Computed values

At the AM05 level, Pd2Si [P63/mmc] (at 4.5 GPa) shows a cell volume per atom of 13 Å^3/atom. Experiment gives Pd2Si (P-62m) at ambient pressure a volume of 13.94 Å³/atom (diffraction).
At the DFT-PBEsol level, Co4GeSi3 [R3] (+3% biaxial strain in the (0001) plane) shows a calculated VBM–CBM gap of 0.0 eV.
At the RPBE level, VTi3O8 [P-4m2] (remark: doubtful) shows an average DOS within approximately ±0.4 eV of the Fermi level of 0.238 states/eV per atom and a degree of spin polarisation around EF of 94.31 %.
According to PET-OMAD-S (machine-learned potential), In3AlP3As [Amm2] has a cell volume per atom of 25 Å^3/atom.
At the PET-MAD-S 1.6 (machine-learned potential) level, TaHfN2 [P4/nmm] shows a softest optical mode frequency at q = 0 (negative if unstable) of 64.74 cm-1.
According to DFT-PBEsol, BaF2 (barium difluoride) [Fm-3m] (on the lattice of SrF2) (remark: doubtful; without LO-TO splitting) has a highest optical phonon frequency at Γ of 340 cm-1. As measured, unstrained BaF2 (fluorite, Fm-3m) has a highest zone-centre phonon of 240.9 cm⁻¹ (single crystal, 300 K, Raman spectroscopy).
At the DFT-PBE level, AlGa4Sb5 [I-4m2] shows an enthalpy of formation of -0.2 eV per atom.
According to PET-OMAD-S (machine-learned potential), SnZrBa2O6 [Fm-3m] (-0.75% uniaxial strain along [111]) has a strain energy Es of 0.545 meV per atom and a uniaxial stress (tension positive) of -1.634 GPa.
According to PET-OMAD-S (machine-learned potential), M'-type yttrium orthotantalate (-1% uniaxial strain along [001]) has a strain energy Es of 0.865 meV per atom and a uniaxial stress (tension positive) of -2.296 GPa.
At the DFT-r2SCAN level, zinc-blende ZnS [F-43m] (+0.5% biaxial strain in the (111) plane) shows a lattice constant a of 5.399 Å, a volumetric mass density of 4.112 g/cm³, a mean nearest-neighbour distance of 2.335 Å, a shortest center-to-vertex distance in the Zn coordination polyhedron of 2.335 Å, a longest center-to-vertex distance in the Zn coordination polyhedron of 2.339 Å and an εzz (z normal to the (111) plane) of -0.319 %. Measurements on unstrained ZnS (F-43m) find a = 5.41 Å (quoted from Landolt-Börnstein). Measurements on unstrained ZnS (sphalerite, F-43m) find a density of 4.1 g/cm³.
At the DFT-PBEsol level, CuZn2GaSe4 [R3m] shows an average DOS within approximately ±0.2 eV of the Fermi level of 0.208 states/eV per atom.
According to r2SCAN+rVV10, chalcopyrite cadmium germanium diphosphide has a hole effective mass (harmonic mean over directions) of 0.188 m₀.
According to DFT-PBEsol, NbTaAl2O8 [Cm] has a lattice constant a of 12.16 Å, a b of 3.777 Å, a unit-cell edge length c of 6.464 Å, a volumetric mass density of 5.353 g/cm³, a mean nearest-neighbour distance of 1.865 Å and a β (conventional cell) of 107.8 degrees.
At the DFT-PBEsol level, MnLi2O2 [P-3m1] shows a lattice constant a of 3.169 Å, a unit-cell edge length c of 5.234 Å, a volumetric mass density of 3.678 g/cm³, a mean nearest-neighbour distance of 1.997 Å, a shortest center-to-vertex distance in the Li coordination polyhedron of 1.937 Å and a longest center-to-vertex distance in the Li coordination polyhedron of 2.032 Å. In the lab, it shows a = 3.195, c = 5.303 Å (diffraction).
At the AM05+U level, LiCrO2 (lithium chromite) [C2/m] shows a magnetic moment per atom of 0.0 μB/atom.
According to DFT-r2SCAN, In2Zr3Pb3N2 [P-4m2] (remark: doubtful) has an average DOS within approximately ±0.2 eV of the Fermi level of 0.329 states/eV per atom.
At the SevenNet-0 (machine-learned potential) level, NbTaY3La3O14 [P1] (+0.8% biaxial strain in the (001) plane) shows a strain energy Es of 1.149 meV per atom and a mean in-plane stress σ∥ (positive = tensile) of 1.590 GPa.
According to SevenNet-0 (machine-learned potential), Ag2FBr [Amm2] (remark: doubtful: it relaxed to a cell whose proportions differ from the given one's by over 8%) has a cell volume per atom of 20 Å^3/atom.
At the DFT-r2SCAN level, Ni3Co3FeMn [P-4m2] (-2% biaxial strain in the (001) plane) shows a lattice constant a of 3.436 Å, a unit-cell edge length c of 7.457 Å, a volumetric mass density of 8.744 g/cm³, a mean nearest-neighbour distance of 2.430 Å, a shortest center-to-vertex distance in the Co coordination polyhedron of 2.430 Å and a longest center-to-vertex distance in the Co coordination polyhedron of 2.559 Å.
According to SevenNet-0+D3(BJ) (machine-learned potential), AlInO3 [R32] (R32 order with 88% unlike pairs) has a cell volume per atom of 11 Å^3/atom.
According to DFT-PBE, HfSi3C2Ge2 [Cm] (remark: doubtful: it includes the strain energy of another functional's geometry) has an enthalpy of formation of 0.0 eV per atom.
At the AM05 level, Ag3Sb [P-6m2] shows a cell volume per atom of 19 Å^3/atom. Experimentally, Ag3Sb (Pmm2) has a volume of 18.69 Å³/atom (diffraction).
At the DFT-PBE level, Al3GaLi2 [Pmmm] shows an enthalpy of formation of 0.1 eV per atom.
According to EAM (force field), B2 cobalt monoaluminide (+1% biaxial strain in the (110) plane) has a strain energy Es of 2.321 meV per atom and a mean in-plane stress σ∥ (positive = tensile) of 3.337 GPa.